Computed values

[LDA] AlB2-type terbium diboride: V/N = 11.7 Å³/atom [experimental value: volume = 12.20 Å³/atom (diffraction)]
[r2SCAN+D4] hexagonal lanthanum tribromide [P63/m]: V/N = 31.3 Å³/atom [experimental value: volume = 30.98 Å³/atom (diffraction)]
[revPBE] Ru2USi2 [I4/mmm]: V/N = 16.7 Å³/atom [experimental value: volume = 16.40 Å³/atom (diffraction)]
[B3LYP] VMoO5 (vanadyl molybdate) [P4/n]: V/N = 15.4 Å³/atom [experimental value: volume = 13.30 Å³/atom (diffraction)]